[r²SCAN] perovskite RhEuO₃: volume = 11.9 Å³/atom; vs lab value: volume 11.71 Å³/atom (294 K, diffraction)